First-principles data

[rSCAN] BiSi₃ (Im3̄m), +2% biaxial strain parallel to (001) (remark: doubtful): average band velocity magnitude at EF = 9.270 10⁵ m/s
[PET-OMat-S (machine-learned potential)] GaCaLi (P6̄m2): C44 = 15.48 GPa, νH = 0.268, vL (polycrystal) = 4.083 km/s, polycrystalline shear wave velocity = 2.298 km/s, θD from elastic constants = 265.6 K
[GGA-PBE] Sb₂TaNbS₈, isolated sheet, both in-plane lattice constants changed by +0.5%: workfunction = 5.58 eV
[CHGNet 0.3.0 (machine-learned potential)] ordered GaSe₀.₅S₀.₅, isolated sheet, both in-plane lattice constants changed by +4%: minimum optical phonon frequency ω_min at the Γ point (imaginary modes negative) = -37.38 cm⁻¹
[DFT-LDA] Ba2ZrSnO6 (Fm-3m): atomic volume = 13.9 Å³ per atom
[r2SCAN meta-GGA] LiSbOSe (R3m): me* = 0.41 m_e
[r2SCAN meta-GGA] TiHfCSi (R3m): DOS within ~0.2 eV of EF = 0.387 states/eV per atom, average band velocity magnitude at EF = 5.058 10⁵ m/s
[rev-vdW-DF2] CuFeSeTe (Pmm2), -1.6% biaxial strain in the (001) plane: net spin moment = 0.00 μ_B/atom
[PET-OMat-S (machine-learned potential)] Al₂FeMn (P4/mmm): minimum optical phonon frequency ω_min at the Γ point (imaginary modes negative) = 210.3 cm⁻¹
[r2SCAN+rVV10] Nb₂YLaO₈ (C2), uniaxially strained by -1.5% along [010], zero transverse strain: strain energy = 1.982 meV/atom, uniaxial stress σ (positive in tension) = -3.286 GPa
[rev-vdW-DF2] Nb4C3N (Pmm2): calculated bandgap = 0.00 eV
[PET-OMAD-S (machine-learned potential)] Ca₅As₃H (P6₃/mcm): formation energy per atom = -1.14 eV per atom
[PBE0@PBE] zircon (ZrSiO₄), -0.75% axial strain in the [001] direction: calculated bandgap = 7.65 eV [lab value: unstrained ZrSiO4 (body-centred tetragonal, I41/amd): band gap 6.5 eV (approximate experimental value)]
[GGA-PBEsol] ordered Ga₀.₅Al₀.₅As (P3m1): length of lattice vector a = 4.010 Å, c-axis lattice parameter = 19.81 Å, mass density = 4.452 g cm⁻³, average nearest-neighbor distance = 2.460 Å, shortest As nearest-neighbour distance = 2.456 Å, longest As bond length in the first coordination shell = 2.473 Å
[GGA-PBEsol] HfTiN2 (P4/mmm), +4.5% shear strain between [110] and [001]: DOS within ~0.4 eV of EF = 0.372 states/eV per atom
[GLLB-SC] TlYS2 (R-3m), on the lattice of TlBiS2: me* = 1.01 m_e
[vdW-DF-cx] hcp Tc (P6₃/mmc), -1.2% axial strain in the [11̄00] direction: DOS within ~0.2 eV of EF = 0.975 states/eV per atom, average band velocity magnitude at EF = 5.255 10⁵ m/s, strain energy = 2.193 meV/atom, uniaxial stress σ (positive in tension) = -4.334 GPa
[optB88-vdW] Ni₆PtPd (P4/mmm): atomic volume = 12.1 Å³ per atom
[AM05] Ti₂TaC₂Si (P6̄m2), uniaxially strained by +1.6% along [112̄0], zero transverse strain: DOS within ~0.4 eV of EF = 0.361 states/eV per atom
[GGA-PBEsol] BaGeCO (P3m1): atomic volume = 17.5 Å³ per atom
[LAK] In₂Ag₉Au (Cmmm): DOS within ~0.4 eV of EF = 0.294 states/eV per atom
[r2SCAN meta-GGA] ScTe (P6₃/mmc), +1% axial strain in the [0001] direction: length of lattice vector a = 4.120 Å, c-axis lattice parameter = 13.90 Å, mass density = 5.607 g cm⁻³, average nearest-neighbor distance = 2.926 Å, shortest Te nearest-neighbour distance = 2.905 Å, longest Te bond length in the first coordination shell = 2.988 Å [lab value: unstrained ScTe (P63/mmc): a = 4.097, c = 13.602 Å (293 K, diffraction); unstrained ScTe (hexagonal, P63/mmc): density 5.65 g/cm³ (298 K)]
[PET-MAD-S 1.6 (machine-learned potential)] Pt: energy relative to hcp = -54.89 meV/atom
[GGA-PBE] TaScO₄ (Cmmm): hole conductivity effective mass (directional harmonic mean) = 2.196 m_e
[GGA-PBEsol] GaIn₂PAs₂ (P4̄m2): Hill-averaged shear modulus GH = 31.81 GPa, E_Hill = 81.64 GPa, C11 = 110.8 GPa, C12 = 28.27 GPa, C13 = 48.45 GPa, C33 = 92.51 GPa
[TPSS] VSr₂ScO₆ (P4/mmm) (remark: doubtful: it includes the strain energy of another functional's geometry): formation energy per atom = -2.94 eV per atom
[GGA-PBE] SnSSe, isolated sheet (remark: doubtful): CBM depth below vacuum = 5.33 eV
[Tersoff (force field)] SiGe (Pmma): atomic volume = 21.3 Å³ per atom
[PBE+D3(BJ)] Sb₂SiO₅ (Imm2): mass density = 4.810 g cm⁻³, average nearest-neighbor distance = 1.864 Å, length of lattice vector a = 3.387 Å, cell length b = 4.848 Å, c-axis lattice parameter = 14.78 Å, average distance from the Si site to its 3 nearest neighbors = 1.572 Å
[rev-vdW-DF2] NiPt₃Te₄ (R3m), uniaxially strained by -3.6% along [112̄0], zero transverse strain: DOS within ~0.2 eV of EF = 0.485 states/eV per atom, uniaxial stress σ (positive in tension) = -5.208 GPa
[rev-vdW-DF2] TiVCN (R3m), on the lattice of TiNbCN: calculated bandgap = 0.00 eV
[PW91] wurtzite InN (P63mc), -0.75% biaxial strain in the (11-20) plane: calculated bandgap = 0.00 eV [lab value: unstrained InN (wurtzite, P63mc): band gap 0.69 eV (0 K)]